{"compound": "LaZr4Se8", "space_group": "R-3m", "method": "r²SCAN", "lattice parameter a [angstrom]": 7.590, "lattice parameter c [angstrom]": 21.26}
{"compound": "gamma-CsPbI3", "space_group": "Pnma", "method": "r²SCAN", "lattice parameter a [angstrom]": 10.68, "unit-cell edge length b [angstrom]": 4.849, "lattice parameter c [angstrom]": 18.02, "calculated density [g/cm3]": 5.132, "⟨dNN⟩ [angstrom]": 3.337, "mean I NN distance [angstrom]": 3.217, "experiment": "a = 10.455, b = 4.801, c = 17.773 Å (powder X-ray diffraction, on the paper's own axes)"}
{"compound": "Co5Pd", "space_group": "P-3m1", "system": "platinum dopant on a palladium site, 25% Pt", "method": "GGA-PBEsol", "lattice parameter a [angstrom]": 2.535, "lattice parameter c [angstrom]": 24.32, "mean dopant–neighbour distance over the 12 closest atoms [angstrom]": 2.650, "change in average atomic volume [%]": 0.532}
{"compound": "UPd2Si2", "space_group": "Fmmm", "system": "platinum dopant on a palladium site, 1 in 12", "method": "GGA-PBEsol", "lattice parameter a [angstrom]": 5.654, "unit-cell edge length b [angstrom]": 5.663, "lattice parameter c [angstrom]": 10.24, "mean dopant–neighbour distance over the 4 closest atoms [angstrom]": 2.462, "change in average atomic volume [%]": 0.042}
{"compound": "Cd2HgZnS4", "space_group": "Pm", "system": "phosphorus dopant on a sulfur site (next to 3 Cd and 1 Zn), 12.5% P", "method": "r²SCAN", "lattice parameter a [angstrom]": 6.725, "unit-cell edge length b [angstrom]": 3.999, "lattice parameter c [angstrom]": 7.121, "mean dopant–neighbour distance over the 4 closest atoms [angstrom]": 2.459, "change in average atomic volume [%]": -0.083}
{"compound": "Mg3Zn3S4Te2", "space_group": "P3m1", "system": "As substituting for S (site 2 of 4), 1 in 12", "method": "r²SCAN", "lattice parameter a [angstrom]": 4.035, "lattice parameter c [angstrom]": 20.61, "mean dopant–neighbour distance over the 4 closest atoms [angstrom]": 2.426, "change in average atomic volume [%]": 0.204}
{"compound": "Mg2ScBiO6", "space_group": "R3", "system": "tin dopant on a scandium site, 1 in 7", "method": "r²SCAN", "lattice parameter a [angstrom]": 5.306, "lattice parameter c [angstrom]": 14.25, "mean dopant–neighbour distance over the 6 closest atoms [angstrom]": 2.089, "change in average atomic volume [%]": 0.498}
{"compound": "CaYNi2As2", "space_group": "P63/mmc", "method": "r²SCAN", "lattice parameter a [angstrom]": 4.012, "lattice parameter c [angstrom]": 16.13}
{"compound": "Na2TiF6", "space_group": "P-31m", "method": "HSE", "lattice parameter a [angstrom]": 5.404, "lattice parameter c [angstrom]": 4.655}
{"compound": "In3Ga2As2Sb3", "space_group": "R3m", "system": "N substituting for As (next to 4 In), 1 in 8", "method": "r²SCAN", "lattice parameter a [angstrom]": 4.351, "lattice parameter c [angstrom]": 53.31, "mean dopant–neighbour distance over the 4 closest atoms [angstrom]": 2.278, "change in average atomic volume [%]": -2.837}
{"compound": "Ba2GaAsP", "space_group": "Pmmn", "method": "GGA-PBEsol", "lattice parameter a [angstrom]": 4.425, "unit-cell edge length b [angstrom]": 8.460, "lattice parameter c [angstrom]": 7.881}
{"compound": "SrMg2Cu2Sn2", "space_group": "R-3m", "system": "indium dopant on a magnesium site, 1 in 8", "method": "r²SCAN", "lattice parameter a [angstrom]": 4.520, "lattice parameter c [angstrom]": 26.68, "mean dopant–neighbour distance over the 10 closest atoms [angstrom]": 2.983, "change in average atomic volume [%]": -0.365}
{"compound": "Sc2TiInO", "space_group": "P4/mmm", "system": "tungsten dopant on a titanium site, 1 in 6", "method": "r²SCAN", "lattice parameter a [angstrom]": 4.524, "lattice parameter c [angstrom]": 4.085, "mean dopant–neighbour distance over the 2 closest atoms [angstrom]": 2.145, "change in average atomic volume [%]": -0.022}
{"compound": "YSn", "space_group": "P21/m", "method": "r²SCAN", "lattice parameter a [angstrom]": 4.490, "unit-cell edge length b [angstrom]": 4.298, "lattice parameter c [angstrom]": 6.136, "calculated density [g/cm3]": 6.257, "⟨dNN⟩ [angstrom]": 3.065, "Y–neighbour distance averaged over the 7 closest atoms [angstrom]": 3.223}
{"compound": "α′-CoFe", "system": "scandium dopant on a cobalt site, 12.5% Sc", "method": "r²SCAN", "lattice parameter a [angstrom]": 2.876, "mean dopant–neighbour distance over the 8 closest atoms [angstrom]": 2.563, "change in average atomic volume [%]": 3.971}
{"compound": "CuSnSb", "space_group": "F-43m", "system": "Zn substituting for Cu, 1 in 8", "method": "r²SCAN", "lattice parameter a [angstrom]": 6.549, "mean dopant–neighbour distance over the 8 closest atoms [angstrom]": 2.908, "change in average atomic volume [%]": 1.606}